Q: What does PW91 give for intermetallic ZnTiIr₂ in Fm3̄m (-2.4% biaxial strain in the (111) plane) (remark: doubtful)?
A: The electronic density of states near the Fermi level (within about 0.2 eV) is 0.099 states/eV per atom.

Task: estimate the GGA-PBEsol result for Cs₂SnBr₆ (cesium tin bromide) in Fm3̄m (on the lattice of Cs2SnI6).
Answer: Hill-averaged shear modulus GH 1.00 GPa, Hill-averaged Young's modulus 2.58 GPa, second-order elastic constant C11 5.13 GPa, second-order elastic constant C12 0.47 GPa and second-order elastic constant C44 0.52 GPa

Q: What does PET-OMAD-S (machine-learned potential) give for CdZn₅SeTe₅ in P3m1?
A: The V/N is 28.0 A^3/atom.

Q: What does r²SCAN give for intermetallic YCu₂Er in Fm3̄m?
A: The bulk modulus B is 74 GPa.

Q: What does r²SCAN give for a nanosheet of CaMg₂Br₆ (calcium magnesium bromide) (remark: doubtful: it includes the strain energy of another functional's geometry)?
A: The ΔHf is -2.01 eV/atom.

Task: estimate the WC result for δ′-Ti₂N (+1.5% biaxial strain in the (001) plane).
Answer: electronic density of states near the Fermi level (within about 0.2 eV) 0.478 states/eV per atom

Task: estimate the PBE+D3(BJ) result for HfSnP₂I₂ in Pm (-3% biaxial strain in the (100) plane).
Answer: electronic density of states near the Fermi level (within about 0.2 eV) 0.317 states/eV per atom, energy relative to the unstrained structure 12.62 meV atom⁻¹ and mean biaxial stress (tension positive) -2.541 GPa

Task: estimate the GGA-PBE result for CaCdZn₆S₈ (calcium cadmium zinc sulfide) in P4̄2m.
Answer: CBM effective mass 0.18 m_e

Task: estimate the HSE result for Sc₂InGaO₆ (scandium indium gallium oxide) in R3 (-2% uniaxial strain along [0001]).
Answer: computed smallest valence-to-conduction band gap at the same k-point 5.053 eV

Task: estimate the GGA-PBEsol result for beta-Zr₂N₂S (+0.75% shear strain between [1-100] and [11-20]).
Answer: directionally averaged hole effective mass (harmonic mean) 0.447 m_e

Q: What does GGA-PBEsol give for LiAlS2 in P3m1?
A: The CBM effective mass is 0.26 m_e.

Q: What does GGA-PBEsol give for HMnO₂ in Cmcm?
A: The ΔHf is -1.44 eV/atom.
As measured, HMnO2 (monoclinic, P21/c) has a formation enthalpy of -577 kJ/mol (298 K).

Q: What does r²SCAN give for Rb2InCuCl6 in Fm-3m?
A: The lattice parameter along the a axis is 10.09 Å, the mass density is 3.629 g/cm^3, the mean nearest-neighbor separation is 2.718 Å, the smallest first-neighbour distance of copper is 2.500 Å and the d_max from Cu to its first coordination shell is 2.500 Å.

Q: What does MS2 give for PbSiGe₂ in R3m?
A: The ΔHf is 0.28 eV/atom.

Task: estimate the GGA-PBE result for Mn2SeSO8 in Amm2 (+2% biaxial strain in the (001) plane).
Answer: computed VBM–CBM gap 0.82 eV

Q: What does GGA-PBEsol give for K₄SnS₄ (potassium tin sulfide) in P4̄3m?
A: The bulk modulus B is 19 GPa.

Q: What does DFT-LDA give for cubic BaTiO₃ in Pm3̄m?
A: The V/N is 12.3 A^3/atom.
When it is measured, the volume is 12.87 Å³/atom (diffraction).

Task: estimate the GGA-PBE result for Li2TiMoO6 in R3 (on the lattice of Li2HfMoO6) (remark: without LO-TO splitting).
Answer: ω_max(Γ) 850 cm^-1

Q: What does optB88-vdW give for 1T-HfSe2 in P-3m1?
A: The V/N is 25.6 A^3/atom.

Q: What does SCAN give for ZrO₂ (zirconium oxide) in Ccce (on the lattice of TiO2)?
A: The computed VBM–CBM gap is 4.47 eV.
Experimentally, unstrained ZrO2 (monoclinic, P21/c) has a band gap of 5.83 eV (direct).

Task: estimate the PBE+D3(BJ) result for GeSiS4 in P-4m2.
Answer: lattice parameter along the a axis 3.416 Å, lattice parameter c 10.94 Å, mass density 2.980 g/cm^3 and mean nearest-neighbor separation 2.202 Å

Q: What does DFT-LDA give for Fe₂SiO₄ in Fmm2 (+4.5% shear strain between [010] and [100])?
A: The magnetic moment is 0.00 Bohr magnetons per atom.

Task: estimate the GGA-PBE result for GaSc₂AlB₂N₆ in Cm (+2% uniaxial strain along [100]).
Answer: d_max from Sc to its first coordination shell 2.594 Å and mean lateral strain ε_lat -0.469 %

Q: What does PET-MAD-S 1.6+D3(BJ) (machine-learned potential) give for Rb₂CsScF₆ (rubidium cesium scandium fluoride) in I4/m?
A: The V/N is 20.0 A^3/atom.

Q: What does GGA-PBEsol give for intermetallic RbFe₂Bi₂ in I4/mmm (spins ferromagnetic)?
A: The ΔHf is 0.11 eV/atom.

Q: What does PBE+D3(BJ) give for WSeTe in P6̄m2 (+0.75% biaxial strain in the (0001) plane) (remark: doubtful)?
A: The average electronic part of the relative permittivity is 15.51 and the static refractive index n(0) averaged over directions is 3.938.

Task: estimate the GGA-PBE result for ZrSi2O6 in C2 (on the lattice of GeSi2O6).
Answer: directionally averaged hole effective mass (harmonic mean) 2.071 m_e

Q: What does PET-OMAD-S (machine-learned potential) give for hexagonal NbB₂ (-1.2% biaxial strain in the (0001) plane) (remark: without LO-TO splitting)?
A: The ω_max(Γ) is 801 cm^-1.

Q: What does GGA-PBEsol give for VNbO4 in I-4m2 (-0.5% biaxial strain in the (001) plane)?
A: The V/N is 11.9 A^3/atom.

Q: What does GGA-PBEsol give for Zr₄Nb₂C₃N₃ in P3̄m1?
A: The V/N is 11.7 A^3/atom.

Q: What does PET-OMat-S (machine-learned potential) give for intermetallic Ag₃Pt in Pm3̄m (on the lattice of Ag3In)?
A: The Hill-averaged shear modulus GH is 20.73 GPa, the Hill-averaged Young's modulus is 55.69 GPa, the second-order elastic constant C11 is 77.49 GPa, the second-order elastic constant C12 is 50.24 GPa, the second-order elastic constant C44 is 27.45 GPa and the Poisson's ratio (Hill) is 0.344.

Task: estimate the GGA-PBEsol result for BiSbO4 in Cmmm.
Answer: directionally averaged hole effective mass (harmonic mean) 0.679 m_e